Calculated properties

rhombohedral BaSrHf2Ag4Bi4 (R3m) was studied in PET-OMat-S (machine-learned potential), where its volume equals 30 Å3/atom.
Within PBE, C15 ZrFe2 (Fd-3m) (-2.25% uniaxial strain along [110], other dimensions held) is found to have an electronic density of states near the Fermi level (within about 0.2 eV) of 0.726 states/eV per atom, a spin polarization near the Fermi level of -15.17 % and a maximum local spin moment of 1.854 Bohr magnetons. In experiments on ZrFe2 (Fd-3m), the ordered moment is 2.11 μB (for Fe, leaving out a diffuse negative magnetisation, at 4.2 K, by polarised neutron diffraction, on a single crystal).
Within PET-OMat-S (machine-learned potential), orthorhombic ordered Sn0.5Ge0.25Si0.25 (Pmm2) is found to have a volume of 29 Å3/atom.
LuInN2 (P4/mmm) was studied in r2SCAN, where its volume equals 13 Å3/atom.
Within r2SCAN, rhombohedral Cs4TiGeCl12 (R-3m) (remark: without LO-TO splitting) is found to have a highest phonon wavenumber at q = 0 (without LO–TO splitting) of 355 1/cm.
rhombohedral Y2O3 (R3m) (at p = 2 GPa) was studied in PBEsol, where its volume equals 15 Å3/atom. When Y2O3 (Ia-3) at ambient pressure is measured, the volume is 14.90 Å³/atom (295 K, diffraction).
hexagonal ordered W0.5Mo0.5Te2 (P-6m2) (+2% biaxial strain parallel to (0001)) was studied in LDA, where its electron effective mass m* equals 0.78 m0.
Within PBE, cubic MnTe2 (Pa-3) (using the RuTe2 cell parameters) is found to have an avg. NN distance r_NN of 2.659 Å and a mean bond length between the Mn site and its 6 nearest neighbours of 2.659 Å.
greenockite (CdS) (uniaxial strain ε = +1.2% along [0001]) was studied in PBEsol, where its strain averaged over the two transverse directions equals -0.386 %.
monoclinic Mg3CdCo2Te6 (Pm) was studied in PBE, where its heat of formation equals -0.4 eV atom⁻¹.
Within PBEsol, beta-Si3N4 (-1.2% biaxial strain parallel to (0001)) is found to have an a-axis lattice constant of 7.535 Å, a c-axis length of 2.927 Å, a calculated density of 3.237 g/cm3, an avg. NN distance r_NN of 1.723 Å, a shortest N–X distance (X in the first shell) of 1.719 Å and a longest N–X distance (X = first-shell neighbor) of 1.735 Å. Experimentally, unstrained Si3N4 (hexagonal, P63/m) has a = 7.608, c = 2.911 Å (298 K, hexagonal form with the shorter c axis). Experimentally, unstrained Si3N4 (β, P63/m) has a density of 3200 kg/m³, or 3.2 g/cm³.
Within PET-OMat-S (machine-learned potential), trigonal NiAs2O6 (P-31m) is found to have a second-order elastic constant C44 of 52.23 GPa, a ν (Hill average) of 0.273, a longitudinal sound velocity v_l (polycrystalline) of 6.705 km s⁻¹, a shear sound speed (polycrystalline) of 3.746 km s⁻¹ and a Debye characteristic temperature from elastic data of 572.1 K.
monoclinic ordered Sn0.5Ge0.5Se (P21/m) was studied in rev-vdW-DF2, where its directionally averaged hole effective mass (harmonic mean) equals 0.243 m0.
Within SevenNet-0 (machine-learned potential), LiYZn4Ge4 (P4mm) is found to have a heat of formation of -0.2 eV atom⁻¹.
CsCl-type LiAg (Pm-3m) (uniaxial strain ε = -1% along [110]) was studied in PBEsol, where its electronic density of states near the Fermi level (within about 0.2 eV) equals 0.294 states/eV per atom, its strain energy equals 0.347 meV atom⁻¹ and its uniaxial tensile stress (negative in compression) equals -0.466 GPa.
Within revPBE, rhombohedral BiFeO3 (R3m) is found to have a magnetization M of 0.7 μB per atom. Experimentally, BiFeO3 (perovskite) has a saturation moment per atom of 0.01 μB (in a saturating field, 5 K, weak ferromagnetism of canted antiferromagnet, epitaxial film, SQUID magnetometry).